Simulation summary

According to PBE, orthorhombic Cd₃HgS₂Se₂ (Pmm2) has a calculated band gap of 0.36 eV. At the r2SCAN level, monoclinic Ge₂In₂STe₄ (Cm) (at 4 GPa) shows a calculated band gap of 0.00 eV. According to HSE06+D3(BJ), 1T-SnSe2 (P-3m1) (+1% biaxial strain in the (0001) plane) has a calculated band gap of 0.88 eV. In the lab, unstrained SnSe2 (1T layered hexagonal (trigonal), P-3m1) shows a band gap of 1.0 eV (optical absorption). At the RPBE level, trigonal GaAl₂PAs₂ (P3m1) shows a calculated band gap of 1.40 eV. At the rev-vdW-DF2 level, marcasite-type RuSb₂ (+2% biaxial strain in the (001) plane, other dimensions held) (remark: doubtful: the gap is so narrow that the bands may be crossed or inverted) shows a calculated band gap of 0.09 eV. As measured, unstrained RuSb2 (Pnnm) has a band gap of 0.3 eV (powder, 300 K, thermal activation of conductivity). According to HSE06@PBE, t-ZrO₂ (at 4 GPa) has a calculated band gap of 6.08 eV. As measured, ZrO2 (tetragonal, P42/nmc) at ambient pressure has a band gap of 5.8 eV. According to PBE0, PbLi2Sn (Fm-3m) (+3% shear strain between [110] and [001]) has a calculated band gap of 0.00 eV. According to GW (G0W0 from PBE), rutile SnO2 (P42/mnm) has a calculated band gap of 1.91 eV. Measurements on it find a band gap of 3.47 eV (298 K). At the PBE+D3(BJ) level, monoclinic ordered WSe₁.₂₅S₀.₇₅ (Cm) (-3.6% biaxial strain in the (100) plane) shows a calculated band gap of 0.92 eV. According to GLLB-SC, rhombohedral InGaS₃ (R32) has a calculated band gap of 1.43 eV. As measured, InGaS3 (P61) has a band gap of 2.73 eV (imaging spectroscopic ellipsometry). At the vdW-DF-cx level, monoclinic AlBNSb (Cm) (-2.25% uniaxial strain along [010], other dimensions held) shows a calculated band gap of 0.00 eV. At the HSE06@PBE level, rhombohedral InBN₂ (R3m) (at 1 GPa) shows a calculated band gap of 1.90 eV. According to PBE+U, rhombohedral ScZnInO₄ (R3m) has a calculated band gap of 2.23 eV. According to BLYP, trigonal CrMoN₂ (P3̄m1) (+2.25% uniaxial strain along [1-100]) has a calculated band gap of 0.00 eV. According to HSE06, tetragonal Ba₂ScTaO₆ (P4/mmm) has a calculated band gap of 2.37 eV. Measurements on Ba2ScTaO6 (Fm-3m) find a band gap of 4.66 eV (powder, diffuse reflectance). At the HSE06 level, orthorhombic TaNbV₂O₁₀ (Amm2) shows a calculated band gap of 2.82 eV. At the HSE06@PBE level, Sn2GeSiO8 (Pm) (+1.5% biaxial strain in the (001) plane) shows a calculated band gap of 3.17 eV. At the AM05 level, Nb3TaCN2 (I4mm) (at 6 GPa) shows a calculated band gap of 0.00 eV. According to PBEsol, Ni2CuZn3 (P4/mmm) (+2% biaxial strain in the (110) plane, other dimensions held) has a calculated band gap of 0.00 eV. At the PBE level, monoclinic Cu₅NiSn₂ (Pm) (+0.8% uniaxial strain along [001]) shows a calculated band gap of 0.00 eV. According to GLLB-SC, tetragonal Ba₂CaWS₆ (I4/m) (-3% biaxial strain in the (001) plane, other dimensions held) has a calculated band gap of 0.77 eV. According to r2SCAN, orthorhombic NbW₂MoSi₈ (Cmmm) (-3% biaxial strain in the (100) plane) has a calculated band gap of 0.00 eV. According to PBEsol, hexagonal YMg₃Si₂ (P6/mmm) (at 1 GPa) has a calculated band gap of 0.00 eV. At the PBEsol level, a sheet of MgPbO2 (-3% biaxial strain in its plane) shows a calculated band gap of 2.57 eV. According to HSE06@PBE, cubic Al₄MgZnO₈ (F4̄3m) (-2% biaxial strain in the (111) plane) has a calculated band gap of 6.31 eV. At the LDA (VWN) level, GaN (P63/mmc) (at 3 GPa) shows a calculated band gap of 1.41 eV. Experimentally, GaN (phase not stated) at ambient pressure has a band gap of 3.5 eV (direct, at low temperature). At the r2SCAN0 level, cubic CsLiMoO₄ shows a calculated band gap of 7.02 eV. Experiment gives it an optical gap of 4.2 eV (single crystal, optical absorption edge). At the PBE level, NaH (Fm-3m) shows a calculated band gap of 3.43 eV. At the PBEsol+U level, orthorhombic LiGaO₂ (Pna2₁) shows a calculated band gap of 3.10 eV. In experiments on it, the band gap is 5.6 eV (orthorhombic). At the PBE0@PBE level, trigonal HfZrSnSe₆ (P3m1) shows a calculated band gap of 1.61 eV. According to PBEsol, zinc-blende BP (F-43m) (+1.2% biaxial strain in the (110) plane) has a calculated band gap of 1.02 eV. Experimentally, unstrained BP (F-43m) has a band gap of 2.0 eV (298 K). At the HSE06@PBE level, trigonal W₂SSeTe₂ (P3m1) (at 2 GPa) shows a calculated band gap of 0.96 eV.